crystal & space group & system & theory & result & experimental value \\
\hline
Cs$_2$PtTe$_2$ & #71 & - & optB86b-vdW & enthalpy of formation -0.86 eV atom⁻¹ & - \\
BCoMn & #62 & - & r²SCAN & volume per atom 9.5 Å³/atom & - \\
CrF$_6$Na$_2$ & #136 & - & r²SCAN & enthalpy of formation -2.95 eV atom⁻¹ & - \\
BrI$_5$PdRb$_2$ & #42 & - & r2SCAN+rVV10 & magnetic moment per atom 0.00 μ_B/atom & - \\
Sr7Co2O10 & Imm2 & - & r²SCAN & density 5.29 g/cm^3; energy relative to competing phases 31 meV/atom; atomization energy per atom 5.20 eV atom⁻¹; total DOS at the Fermi energy 0.17 per eV per atom & - \\
CoPd5P & P4/mmm & - & r²SCAN & enthalpy of formation -0.30 eV atom⁻¹ & - \\
F$_6$NaV$_2$ & #31 & - & r2SCAN+U & volume per atom 12.7 Å³/atom & - \\
EuBO3 & P21 & - & r²SCAN & max. atomic moment 5.99 Bohr magnetons; saturation magnetisation μ_0M_s 1.26 T; magnetic energy difference ΔE = E$_{other}$ − E$_{FM}$ (lowest-energy other order) 2 meV per magnetic atom & - \\
HfO$_7$SSe & #31 & - & HSE & calculated E$_g$ (direct) 5.99 eV & - \\
alpha-LiAlO2 & R-3m & - & a learned potential, harmonic, on a structure that the potential relaxed and DFT didn't & lowest zone-center optical phonon frequency (MLIP, imaginary shown as negative) 265 cm^-1; ML-potential frequency of the top Gamma-point phonon excluding the LO shift 742 cm^-1; minimum phonon frequency over cell-doubling q-points with a machine-learned interatomic potential (negative values denote imaginary frequencies) 113 cm^-1; imaginary soft-mode frequency from an ML potential (most negative value, 0 if none) 0 cm^-1; phonon ω$_{max}$ (MLIP) 889 cm^-1; ⟨ω$_{ph}$⟩ (ML potential) 468 cm^-1 & - \\
Be$_2$NiTi & #166 & - & r²SCAN & calculated E$_g$ 0.00 eV & - \\
Pt$_2$Rb & #65 & - & r²SCAN & magnetic moment per atom 0.00 μ_B/atom & - \\
alpha-quartz silicon dioxide & - & - & r2SCAN0 & magnetic moment per atom 0.00 μ_B/atom & - \\
HfN$_2$Sr & #129 & - & r²SCAN & density 7.33 g/cm^3; atomization energy per atom 6.05 eV atom⁻¹ & - \\
CaRhO3 & Cmcm & - & r²SCAN & ΔE for O$_2$ release 2.22 eV per molecule; first-stage gravimetric O$_2$ release capacity 4.2 % & - \\
GeTe$_2$ (germanium ditelluride) & #7 & - & r2SCAN+D4 & density 5.83 g/cm^3; total DOS at the Fermi energy 0.06 per eV per atom & - \\
antiperovskite Sr3SbN & Pm-3m & - & HSE & calculated E$_g$ 0.96 eV & band gap 1.15 eV (powder, diffuse reflectance) \\
Cl$_6$KMoV & #1 & - & r2SCAN+U+rVV10 & max. atomic moment 2.41 Bohr magnetons; saturation magnetisation μ_0M_s 0.00 T; magnetic energy difference ΔE = E$_{other}$ − E$_{FM}$ (lowest-energy other order) -356.1 meV per magnetic atom & - \\
FrS$_2$Y & #166 & - & r2SCAN+rVV10 & enthalpy of formation -2.13 eV atom⁻¹ & - \\
TaOs3C & Pm-3m & - & r²SCAN & enthalpy of formation 0.18 eV atom⁻¹ & - \\
C$_{14}$Cs$_2$O$_4$ & #2 & - & r2SCAN+rVV10 & enthalpy of formation -0.59 eV atom⁻¹ & - \\
BiBO$_3$ (bismuth orthoborate) & #5 & - & r2SCAN+rVV10 & density 6.97 g/cm^3; energy relative to competing phases 19 meV/atom; atomization energy per atom 5.50 eV atom⁻¹ & - \\
CuKS & #62 & - & r²SCAN & volume per atom 29.4 Å³/atom & - \\
cubic rubidium hexaiodotellurate & - & - & r²SCAN & density 4.31 g/cm^3; energy relative to competing phases 10 meV/atom; atomization energy per atom 2.14 eV atom⁻¹ & - \\
BaFeO$_4$ (barium ferrate) & #62 & double counting: following, kelvin: 600 & PBEsol+DMFT at 600 K & share of the density of states projected onto magnetic ions at the poorer gap edge in dynamical mean-field theory (0 if there is no gap or a wide band sets it) 44 % & - \\
GeLi$_4$ & #87 & - & derived from the RPA on formation and cohesion (on PBEsol's orbitals) & ΔE$_f$ per Li atom (RPA) -0.40 eV & - \\
CoMnPRu & #129 & double counting: fixed, kelvin: 600 & PBEsol+DMFT at 600 K with a fixed double counting & share of the density of states projected onto magnetic ions at the poorer gap edge in dynamical mean-field theory (0 if there is no gap or a wide band sets it) 0.0 % & - \\
antiperovskite Ca$_3$NSn & - & - & r2SCAN+rVV10 & max. atomic moment 0.20 Bohr magnetons; saturation magnetisation μ_0M_s 0.04 T; magnitude of the spin polarisation P at the Fermi energy 34 %; magnetic energy difference ΔE = E$_{other}$ − E$_{FM}$ (lowest-energy other order) 7 meV per magnetic atom & - \\
CrF3 & R-3c & - & r2SCAN+rVV10 & max. atomic moment 2.37 Bohr magnetons; saturation magnetisation μ_0M_s 0.00 T; magnetic energy difference ΔE = E$_{other}$ − E$_{FM}$ (lowest-energy other order) -9 meV per magnetic atom & ordered moment 3 μB (rhombohedral VF3 type, for Cr, neutron diffraction) \\
KCr4O8 & I4/m & - & r2SCAN+U & max. atomic moment 2.00 Bohr magnetons; saturation magnetisation μ_0M_s 0.75 T; magnitude of the spin polarisation P at the Fermi energy 100 %; magnetic energy difference ΔE = E$_{other}$ − E$_{FM}$ (lowest-energy other order) 25 meV per magnetic atom & saturation moment per atom 0.68 μB \\
Li$_5$O$_8$Ti$_3$ & #22 & - & r2SCAN+U & max. atomic moment 0.33 Bohr magnetons; saturation magnetisation μ_0M_s 0.00 T; magnetic energy difference ΔE = E$_{other}$ − E$_{FM}$ (lowest-energy other order) -4 meV per magnetic atom & - \\
Br$_6$NaSb & #148 & - & HSE & calculated E$_g$ (direct) 2.03 eV & - \\